1. WMoO6 [P2_1/c, No. 14]: r2SCAN+U theoretical direct gap Eg^dir 2.08 eV
2. B2OS2 [P-3m1, No. 164]: HSE theoretical direct gap Eg^dir 5.18 eV, theoretical density 2.34 g/cm3
3. Tl2Ni2O7 [Imma, No. 74]: r2SCAN+U theoretical direct gap Eg^dir 0.98 eV
4. LaSm(BO3)2 [R-3]: HSE (remark: 4f levels left out) theoretical direct gap Eg^dir 6.52 eV
5. Ti3TeO8 [P2/c, No. 13]: HSE theoretical direct gap Eg^dir 3.47 eV, theoretical band-gap energy (incl. SOC) 3.29 eV, theoretical density 4.95 g/cm3, formation energy with respect to competing phases 75 meV atom⁻¹
6. Pb3MoO6 [Pnma]: HSE theoretical direct gap Eg^dir 3.80 eV, theoretical density 7.03 g/cm3, formation energy with respect to competing phases 25 meV atom⁻¹
7. YMo2SbO9 [C2/c, No. 15]: HSE theoretical direct gap Eg^dir 4.27 eV
8. Be2B2O5 [P2_1, No. 4]: r²SCAN theoretical direct gap Eg^dir 9.22 eV
9. NaCd2InS4 [I-42m, No. 121]: HSE theoretical direct gap Eg^dir 2.52 eV
10. stibioclaudetite (SbAsO3): HSE theoretical direct gap Eg^dir 4.59 eV
11. Na3AgAu2Se3 [C2/m, No. 12]: r2SCANh theoretical direct gap Eg^dir 2.96 eV, theoretical band-gap energy (incl. SOC) 2.73 eV, theoretical density 5.61 g/cm3, formation energy with respect to competing phases 27 meV atom⁻¹
12. K2Hg3NiO6 [R-3, No. 148]: r2SCAN+U theoretical direct gap Eg^dir 1.69 eV
13. Na2In2Sb7As [P2_1/m, No. 11]: HSEsol theoretical direct gap Eg^dir 0.69 eV, theoretical density 5.42 g/cm3, formation energy with respect to competing phases 24 meV atom⁻¹
14. BiTa3S6 [R-3c, No. 167]: HSE theoretical direct gap Eg^dir 0.18 eV, theoretical density 7.65 g/cm3
15. Be3SiP2S2 [P-4m2, No. 115]: r2SCANh theoretical direct gap Eg^dir 2.37 eV, theoretical density 2.42 g/cm3, formation energy with respect to competing phases 22 meV atom⁻¹
16. beta-NaFeO2-type cadmium germanium nitride: r²SCAN theoretical direct gap Eg^dir 1.41 eV
17. Rb3Cu2ZnF9 [Cmcm, No. 63]: HSE theoretical direct gap Eg^dir 4.30 eV
18. ZnBe3Se4 [P-43m, No. 215]: HSE theoretical direct gap Eg^dir 3.56 eV, theoretical band-gap energy (incl. SOC) 3.41 eV
19. calcium peroxide (CaO2) [C2/c, No. 15]: HSE theoretical direct gap Eg^dir 5.81 eV
20. Mg4ZrN4 [P-1]: HSE theoretical direct gap Eg^dir 2.54 eV
21. Rb2Hg7S8 [P-3m1, No. 164]: HSE theoretical direct gap Eg^dir 1.35 eV
22. Hg2GeS2 [P-4m2, No. 115]: r2SCAN+rVV10 theoretical direct gap Eg^dir 0.50 eV
23. LuCu2ScS4 [P3m1, No. 156]: HSE theoretical direct gap Eg^dir 2.63 eV
24. CuPd2O3 [Cccm, No. 66]: HSE theoretical direct gap Eg^dir 2.29 eV, theoretical band-gap energy (incl. SOC) 2.22 eV
25. Cs5Ta2Nb3O10F10 [Cm]: r²SCAN theoretical direct gap Eg^dir 3.43 eV
26. CaZnSbBr [P-3m1, No. 164]: HSE theoretical direct gap Eg^dir 1.05 eV
27. BeNb2SiO8 [I-4m2, No. 119]: HSE theoretical direct gap Eg^dir 4.06 eV, theoretical band-gap energy (incl. SOC) 3.96 eV, theoretical density 4.99 g/cm3, formation energy with respect to competing phases 98 meV atom⁻¹
28. MgCdZnP2 [P3m1]: HSE theoretical direct gap Eg^dir 1.76 eV
29. NaPaO3 [R-3c]: HSE theoretical direct gap Eg^dir 5.12 eV
30. Ba3SiO [P63/m]: HSEsol theoretical direct gap Eg^dir 1.05 eV, theoretical band-gap energy (incl. SOC) 1.02 eV, theoretical density 5.11 g/cm3, formation energy with respect to competing phases 34 meV atom⁻¹ [experimental value: Ba3SiO (orthorhombic inverse perovskite, Pnma): band gap 0.62 eV (ceramic, 300 K, diffuse reflectance)]
31. KCaVO4 [P21/c]: HSE theoretical direct gap Eg^dir 5.76 eV, theoretical density 2.34 g/cm3, formation energy with respect to competing phases 24 meV atom⁻¹
32. ZrSnTe3 [Fddd, No. 70]: HSE theoretical direct gap Eg^dir 1.03 eV, theoretical density 5.76 g/cm3, formation energy with respect to competing phases 30 meV atom⁻¹